[r2SCAN] Mo4IrRh3 (I4/mmm): average DOS within approximately ±0.4 eV of the Fermi level = 0.580 states/eV per atom, frequency of the highest optical mode at Γ in the computed cell = 229.5 cm⁻¹, enthalpy of mixing ΔH_mix from the P4/mmm end members MoIr and MoRh = -4.053 meV per atom
[DD-RSH-CAM] Cs3KH4O4 (P1): computed band gap = 7.7 eV
[r²SCAN+rVV10] YZrSb (P4/nmm): average DOS within approximately ±0.2 eV of the Fermi level = 0.841 states/eV per atom
[AM05] Au3BiSe4 (C2/m): formation energy per atom = -0.1 eV per atom
[r2SCAN] rubidium telluride (Rb2Te) (P4/nmm): volume per atom = 48 A^3/atom
[r2SCAN] BaP (P-6m2): wavenumber of the lowest-lying optical phonon at the Brillouin zone centre (negative if imaginary) = 82.75 cm⁻¹, average lattice thermal conductivity at 300 K = 2.438 W/mK, κ_lat ⊥ c at 300 K = 2.634 W/mK, c-axis phonon thermal conductivity κ_ph at T = 300 K = 2.047 W/mK, average κ_L at 300 K (isotopically pure) = 2.446 W/mK
[HSE06] HgZn3SeTe2S (Pm): volume per atom = 26 A^3/atom
[PET-OMAD-S (machine-learned potential)] B1 sodium bromide: volume per atom = 26 A^3/atom; vs lab value: volume 26.65 Å³/atom (305 K, diffraction)
[r2SCAN] Ni2Co3Pd (P-6m2), -1% biaxial strain in the (11-20) plane: wavenumber of the lowest-lying optical phonon at the Brillouin zone centre (negative if imaginary) = 65.92 cm⁻¹
[TM] CdNi2Si2 (I4/mmm): formation energy per atom = -0.2 eV per atom
[PET-OMAD-S (machine-learned potential)] Cd5SSeTe3 (R3m), -1.6% uniaxial strain along [0001]: wavenumber of the lowest-lying optical phonon at the Brillouin zone centre (negative if imaginary) = 20.16 cm⁻¹
[HSE06] Ta3Rh5 (Cmmm): volume per atom = 15 A^3/atom
[HSE06+D3] orthorhombic silicon disulfide (Ibam), +1.5% uniaxial strain along [100]: volume per atom = 26 A^3/atom; vs lab value: unstrained SiS2 (Ibam): volume 24.65 Å³/atom (diffraction)
[SOGGA] Ag2HgGeS2Te2 (Fmm2), on the lattice of Ag2HgSnS2Te2: average DOS within approximately ±0.2 eV of the Fermi level = 0.099 states/eV per atom
[HSE06] Zr6Cr3IrPt2 (Cmmm): computed band gap = 0.0 eV
[PET-MAD-S 1.6 (machine-learned potential)] RbHgBiF6 (P312): bulk modulus B = 24 GPa